{"formula": "α-cristobalite BeF2", "sg": "P41212", "expt.": "BeF2 (P6222): volume 12.43 Å³/atom (diffraction)", "xc": "GGA-PBEsol", "cell volume per atom [Å^3/atom]": 12.7}
{"formula": "Ti₄CrGa₃", "sg": "I4/mmm", "xc": "WC", "electronic density of states near the Fermi level (within about 0.4 eV) [states/eV per atom]": 0.820}
{"formula": "rock-salt CdSe", "case": "Sn_{Se}, site fraction 1/16", "xc": "GGA-PBEsol", "unit-cell edge length a [Å]": 5.665, "mean dopant–neighbour distance over the 6 closest atoms [Å]": 2.944, "relative change in volume per atom [%]": 1.284}
{"formula": "Ti", "sg": "R3̄m", "case": "(112̄0) surface plane, d_slab = 7.2 Å", "xc": "GGA-PBEsol", "electronic density of states near the Fermi level (within about 0.2 eV) [states/eV per atom]": 1.482}
{"formula": "LaZnSi", "sg": "P6₃/mmc", "case": "(112̄0) surface plane, d_slab = 8.3 Å", "xc": "DFT-LDA", "remark": "doubtful: it includes the strain energy of another functional's geometry", "γ_surf [J/m2]": 1.48}
{"formula": "β1-Cu₃Al", "sg": "Fm3̄m", "case": "Hf_{Al}, site fraction 1/8", "xc": "MS-PBEl", "electronic density of states near the Fermi level (within about 0.4 eV) [states/eV per atom]": 0.317}
{"formula": "MoWNi₆Ga₄", "sg": "I4/mmm", "xc": "r2SCAN meta-GGA", "electronic density of states near the Fermi level (within about 0.4 eV) [states/eV per atom]": 0.641, "energy of mixing ΔE_mix (reference states: WNi₃Ga₂ and MoNi₃Ga₂, both in space group P4/mmm) [meV/atom]": -1.304}
{"formula": "Pt₇Cu₅", "sg": "C2", "case": "Au_{Pt} (site 3 of 5), site fraction 1/21", "xc": "r2SCAN meta-GGA", "electronic density of states near the Fermi level (within about 0.4 eV) [states/eV per atom]": 0.819}
{"formula": "NbSn5", "sg": "Pmma", "case": "neutral Sn vacancy (8-fold site), 24-atom cell", "xc": "HSE12s", "electronic density of states near the Fermi level (within about 0.4 eV) [states/eV per atom]": 0.418}
{"formula": "BSe", "sg": "R3m", "case": "2D slab, number of layers: 4", "xc": "rVV10", "cleavage energy Ecl [J/m2]": 0.40}
{"formula": "Rb₂MnF₅", "sg": "P4/mmm", "expt.": "ordered moment 3.3 μB (for Mn, give or take 0.1, by neutron diffraction, on a powder)", "xc": "PBEsol+U", "maximum atom-resolved spin moment [Bohr magnetons]": 3.685}
{"formula": "Cs₃PtH₅", "sg": "P4/mbm", "case": "Rb_{Cs} (14-fold site), site fraction 1/12", "xc": "r2SCAN meta-GGA", "substitution energy [eV]": 0.18}